{"compound": "P₂SiW₃", "space_group": "P6̄2m, hexagonal", "method": "r²SCAN", "crystal density [g/cc]": 12.13, "energy above the convex hull of competing phases [meV atom⁻¹]": 45, "cohesive energy [eV/atom]": 6.21, "Fermi-level density of states [per eV per atom]": 0.46}
{"compound": "N₃TiV", "space_group": "Cc, monoclinic", "method": "r²SCAN", "high-frequency relative permittivity": 8.39, "lowest optical phonon frequency at Γ [cm^-1]": 148, "highest phonon frequency at Γ with the non-analytical term correction [cm^-1]": 1037}
{"compound": "In₂O₉Te₃", "space_group": "Pnma, orthorhombic", "method": "HSE06", "calculated Eg^dir [eV]": 4.35}
{"compound": "FePW", "space_group": "Pnma, orthorhombic", "method": "PBE", "spin polarization of the current (negative for minority spin) [%]": 0.0}
{"compound": "Be₃CaZn", "space_group": "I4mm, tetragonal", "method": "r²SCAN", "crystal density [g/cc]": 3.00, "energy above the convex hull of competing phases [meV atom⁻¹]": 307, "cohesive energy [eV/atom]": 2.85, "Fermi-level density of states [per eV per atom]": 0.44}
{"compound": "O₂RbSb", "space_group": "C2/c, monoclinic", "method": "r2SCAN+rVV10", "mean atomic volume [Å^3/atom]": 20.3}
{"compound": "tetragonal CsAuI3 perovskite", "space_group": "I4/mmm", "method": "an independent-particle absorption spectrum (r2SCAN+rVV10, shifted to HSE06's gap)", "calculated optical absorption edge minus bandgap [eV]": 0.03}
{"compound": "Zn2(SeO3)Cl2", "space_group": "Pccn", "method": "r2SCAN+rVV10", "magnetization M [μB/atom]": 0.00}
{"compound": "AlGaRu", "space_group": "I4mm, tetragonal", "method": "r2SCAN+rVV10", "ΔHf [eV/atom]": -0.58}
{"compound": "TlH3S2", "space_group": "Pmma", "method": "r2SCAN+rVV10", "magnetization M [μB/atom]": 0.00}
{"compound": "BaGeLi₂Se₄", "space_group": "I4̄2m, tetragonal", "method": "r2SCAN+rVV10", "crystal density [g/cc]": 4.41, "energy above the convex hull of competing phases [meV atom⁻¹]": -27, "cohesive energy [eV/atom]": 3.88, "experiment": "density = 4.431 g/cm³ (tetragonal, calculated from X-ray cell)"}
{"compound": "FeNi₂P₂", "space_group": "C2/m, monoclinic", "method": "r²SCAN", "magnetization M [μB/atom]": 0.00}
{"compound": "Cl₆Li₂Se", "space_group": "C2, monoclinic", "method": "r2SCAN+rVV10", "mean atomic volume [Å^3/atom]": 22.3}
{"compound": "CdNa₂S₄Si", "space_group": "I4̄, tetragonal", "method": "r²SCAN", "mean atomic volume [Å^3/atom]": 24.1}
{"compound": "Al₂CaO₄", "space_group": "Fd3̄m, cubic", "method": "HSE06", "mean atomic volume [Å^3/atom]": 10.7, "experiment": "Al2CaO4 (P21/c): volume = 12.76 Å³/atom (diffraction)"}
{"compound": "AsBO₃", "space_group": "R3c, rhombohedral", "method": "r²SCAN", "remark": "without LO-TO splitting", "maximum zone-center phonon frequency (no LO-TO splitting) [cm^-1]": 1224}